At the DFT-PBEsol level, Cd substituting for In (site 2 of 3) in ScIn3O6 (R3) (1 in 12) shows a lattice parameter a of 5.473 angstrom, a cell length c of 14.53 angstrom, an average nearest-neighbor distance at the 6-coordinate dopant site of 2.273 angstrom and a ΔV_atom/V_atom of 0.621 %. At the DFT-PBEsol level, AlGa₅AsSb₅ (No. 25) shows a lattice parameter a of 4.282 angstrom, a unit-cell parameter b of 4.284 angstrom and a cell length c of 18.05 angstrom. According to rev-vdW-DF2, PtSnSe₄ (No. 10) has a lattice parameter a of 5.518 angstrom, a unit-cell parameter b of 3.835 angstrom and a cell length c of 6.615 angstrom. According to DFT-PBEsol, FeNi₃ (No. 139) has a lattice parameter a of 3.486 angstrom and a cell length c of 6.972 angstrom. At the DFT-PBE level, ordered Hf₀.₅Zr₀.₅O₂ (No. 11) shows a lattice parameter a of 6.379 angstrom, a unit-cell parameter b of 3.613 angstrom, a cell length c of 6.382 angstrom, a volumetric mass density of 8.074 g/cm^3, a nearest-neighbor distance averaged over all atoms of 2.075 angstrom and a lattice angle β of the conventional cell of 111.1 deg. According to DFT-PBEsol, S substituting for Cl in rock-salt CsCl (Fm-3m) (1 in 16) has a lattice parameter a of 6.893 angstrom, an average nearest-neighbor distance at the 6-coordinate dopant site of 3.474 angstrom and a ΔV_atom/V_atom of 0.205 %. According to DFT-PBEsol, Li₆Cl₅Br (No. 10) has a lattice parameter a of 6.293 angstrom, a unit-cell parameter b of 3.633 angstrom and a cell length c of 8.892 angstrom. According to DFT (LDA), Ga3AlSb4 (R3m) has a lattice parameter a of 4.300 angstrom and a cell length c of 42.04 angstrom. At the DFT (r2SCAN) level, a Li substitutional on Hg in laffittite (HgAgAsS₃) (25% Li) shows a lattice parameter a of 6.588 angstrom, a unit-cell parameter b of 11.40 angstrom, a cell length c of 7.829 angstrom, an average nearest-neighbor distance at the 4-coordinate dopant site of 2.510 angstrom and a ΔV_atom/V_atom of -2.993 %. According to DFT-PBE, RuNiGeSi (P21) has a lattice parameter a of 4.681 angstrom, a unit-cell parameter b of 4.682 angstrom, a cell length c of 4.765 angstrom, a volumetric mass density of 8.284 g/cm^3, a nearest-neighbor distance averaged over all atoms of 2.419 angstrom and a lattice angle β of the conventional cell of 90.37 deg. At the DFT-PBEsol level, IrMn₂Ge (No. 216) shows a lattice parameter a of 5.854 angstrom, a volumetric mass density of 12.41 g/cm^3, a nearest-neighbor distance averaged over all atoms of 2.535 angstrom and a min. internuclear distance of 2.535 angstrom. At the DFT (r2SCAN) level, WO₃ (No. 113) shows a lattice parameter a of 7.590 angstrom and a cell length c of 3.894 angstrom. At the DFT-PBE level, Co₄Fe (No. 139) shows a lattice parameter a of 2.494 angstrom and a cell length c of 17.79 angstrom. According to DFT-PBEsol, Ga substituting for Be in BeF2 (P6222) (1 in 9) has a lattice parameter a of 4.893 angstrom, a cell length c of 5.503 angstrom, an average nearest-neighbor distance at the 4-coordinate dopant site of 1.971 angstrom and a ΔV_atom/V_atom of 2.790 %. At the DFT-PBEsol level, CoFe2O4 (Fd-3m) shows a lattice parameter a of 8.017 angstrom, a volumetric mass density of 6.050 g/cm^3, a nearest-neighbor distance averaged over all atoms of 1.896 angstrom and an average distance between Co and its 4 nearest neighbours of 1.885 angstrom. When CoFe2O4 (Fd-3m) is measured, a = 8.385 Å (polycrystal, 295 K, X-ray diffraction) and the density is 5.29 g/cm³ (inverse spinel, 298 K, X-ray density). At the DFT (r2SCAN) level, AlGa₂InAs₄ (No. 115) shows a lattice parameter a of 4.083 angstrom and a cell length c of 11.59 angstrom. According to DFT-PBE, a Mn substitutional on W in WGeSi (No. 107) (1 in 9) has a lattice parameter a of 3.276 angstrom, a cell length c of 8.057 angstrom, an average nearest-neighbor distance at the 10-coordinate dopant site of 2.648 angstrom and a ΔV_atom/V_atom of -0.896 %. At the DFT-PBE level, a Fe substitutional on Al in CuAl (No. 166) (1 in 16) shows a lattice parameter a of 2.745 angstrom, a cell length c of 12.49 angstrom, an average nearest-neighbor distance at the 12-coordinate dopant site of 2.651 angstrom and a ΔV_atom/V_atom of -1.752 %. According to DFT-PBE, ordered Zr₀.₅Ti₀.₅N (No. 59) has a lattice parameter a of 3.084 angstrom, a unit-cell parameter b of 5.324 angstrom, a cell length c of 5.307 angstrom, a volumetric mass density of 6.369 g/cm^3, a nearest-neighbor distance averaged over all atoms of 2.185 angstrom and a min. internuclear distance of 2.162 angstrom. At the DFT-PBE level, RbTl₅Cl₅Br (No. 47) shows a lattice parameter a of 4.657 angstrom, a unit-cell parameter b of 6.637 angstrom and a cell length c of 13.99 angstrom. According to DFT-PBE, ordered In₀.₇₅Al₀.₂₅N (No. 156) has a lattice parameter a of 3.463 angstrom and a cell length c of 11.33 angstrom. According to DFT-PBEsol, a sheet of NbSe2 has a lattice parameter a of 3.418 angstrom and a z_max − z_min of the atomic positions of 3.348 angstrom. At the DFT-PBEsol level, GaInNAs (No. 156) shows a lattice parameter a of 3.746 angstrom, a cell length c of 6.188 angstrom, a volumetric mass density of 6.039 g/cm^3, a nearest-neighbor distance averaged over all atoms of 2.131 angstrom and a min. internuclear distance of 1.948 angstrom. At the DFT (LDA) level, a Hg substitutional on Na in NaNCO (No. 160) (1 in 8) shows a lattice parameter a of 3.522 angstrom, a cell length c of 15.07 angstrom, an average nearest-neighbor distance at the 6-coordinate dopant site of 2.618 angstrom and a ΔV_atom/V_atom of 3.754 %.